Computed values

crystal, symmetry, system, functional, result, measured
MnNi, Amm2, +1% [010] uniaxial strain, DFT (LDA), volume 10.5 Å³ per atom, unstrained MnNi (P4/mmm): volume = 11.89 Å³/atom (diffraction)
TiF2Cl2, Cmmm, +0.5% biaxial strain in the (010) plane, rev-vdW-DF2, "energy relative to the unstrained cell 0.331 meV/atom; mean in-plane stress, positive in tension 0.786 GPa", -